Computed values

Ga6As3P2Sb in Cm, +2% uniaxial strain along [001]
functional: PBEsol
volume: 23.1 Å³ per atom

Nb2NiAl3 in P6_3/mmc, No. 194, biaxially strained by +2.4% in the (10-10) plane
functional: MACE-MPA-0 (machine-learned potential)
volume: 15.6 Å³ per atom

Cu3AsS2Se2 in Fmm2
functional: PBEsol
volume: 19.4 Å³ per atom

AgBiS2 in P4mm
functional: r2SCAN
volume: 23.3 Å³ per atom
lab value: AgBiS2 (P-3m1): volume = 22.79 Å³/atom (diffraction)

PbGeAs2 in Fdd2, No. 43
functional: PET-OMat-S (machine-learned potential)
remark: doubtful: it relaxed to a cell whose proportions differ from the given one's by over 8%
volume: 27.2 Å³ per atom

Hf4ZrC4 in I4/m, No. 87
functional: PET-MAD-S 1.6 (machine-learned potential)
volume: 13.9 Å³ per atom

VMo3B4 in Cmc2_1, No. 36, ordering with Cmc21 symmetry, 40% of pairs unlike
functional: r2SCAN
volume: 10.0 Å³ per atom

Mg2Hg3S5 in I-4m2, No. 119
functional: r²SCAN+rVV10
volume: 24.3 Å³ per atom

YScAu2Cd2 in P4/mmm
functional: PBEsol
volume: 20.3 Å³ per atom

Ba2SrAl2SnO9 in P-3m1, No. 164, biaxially strained by +0.75% in the (0001) plane
functional: r2SCAN
volume: 12.5 Å³ per atom

HfIrSb in P4_2/mmc, No. 131
functional: optPBE-vdW
volume: 22.0 Å³ per atom

Ba3Pd2Cd2 in Immm
functional: PET-OMat-S (machine-learned potential)
volume: 33.6 Å³ per atom

Ca4Sn3O10 in I4/mmm
functional: r2SCAN
volume: 13.3 Å³ per atom

InGaAs2 in R-3m
functional: CHGNet 0.3.0 (machine-learned potential)
volume: 22.1 Å³ per atom

Co2Sn3 in P-4c2, No. 116, biaxially strained by -1% in the (001) plane
functional: PBEsol
volume: 17.3 Å³ per atom

Ti4S5Se2Te in P3m1, No. 156
functional: r²SCAN+D3(BJ)
volume: 21.0 Å³ per atom